Task: estimate the LDA result for PbSn (R-3m) (-3% biaxial strain in the (10-10) plane).
Answer: cell volume per atom 27.0 A^3/atom

Task: estimate the PBE result for a sheet of WMoSe4 (remark: doubtful: the gap is so narrow that the bands may be crossed or inverted).
Answer: theoretical band gap 0.03 eV

Task: estimate the PBEsol result for Fe3AlSi (Pm-3m).
Answer: cell volume per atom 14.0 A^3/atom

Task: estimate the PBEsol result for TaO₂ (No. 205).
Answer: cell volume per atom 10.6 A^3/atom
In the lab, TaO2 (I41/a) shows a volume of 11.31 Å³/atom (diffraction).

Q: What does PET-OMat-S (machine-learned potential) give for CuTi4AlSe8 (F-43m)?
A: The bulk elastic modulus is 72 GPa.

Q: What does PBE+D3(BJ) give for InAuSb₂ (No. 156)?
A: The cell volume per atom is 31.8 A^3/atom.

Q: What does HSE06@PBE give for InGaAl₄N₆ (No. 8)?
A: The theoretical band gap is 3.65 eV.

Task: estimate the PBEsol result for polar orthorhombic ZrO₂ ((100) plane strained biaxially by +2%, remaining dimensions unchanged) (remark: without LO-TO splitting).
Answer: top zone-centre optical mode 679 1/cm
Experiment gives unstrained ZrO2 (monoclinic, P21/c) a highest zone-centre phonon of 753 cm⁻¹ (powder, Raman spectroscopy).

Task: estimate the PBE+D3(BJ)+SOC result for AgIn₂ (No. 160).
Answer: electronic density of states near the Fermi level (within about 0.2 eV) 0.397 states/eV per atom

Task: estimate the rVV10 result for ordered WSe₁.₅Te₀.₅ (No. 12) (remark: doubtful).
Answer: electron effective mass m* 0.59 m_e

Task: estimate the LDA result for a sheet of VSeTe (remark: doubtful).
Answer: electron work function 5.48 eV

Task: estimate the LDA result for TiTaSnTe₆ (No. 156) (under an applied pressure of 4 GPa).
Answer: electronic density of states near the Fermi level (within about 0.2 eV) 0.580 states/eV per atom

Task: estimate the PBEsol result for Y2Zr2O7 (Fd-3m) (-2.4% biaxial strain in the (001) plane) (remark: doubtful).
Answer: directionally averaged hole effective mass (harmonic mean) 0.808 m_e

Q: What does SCAN give for ScMoGa₂ (No. 25) (-1% (001) biaxial strain)?
A: The theoretical band gap is 0.00 eV.

Task: estimate the PBE result for Cd₂ZnSTe₂ (No. 156).
Answer: ΔE_f -0.42 eV per atom

Task: estimate the PBEsol result for TiTaAl₂ (No. 65).
Answer: lowest q = 0 optical phonon frequency ν_opt (minus sign if imaginary) 125.6 1/cm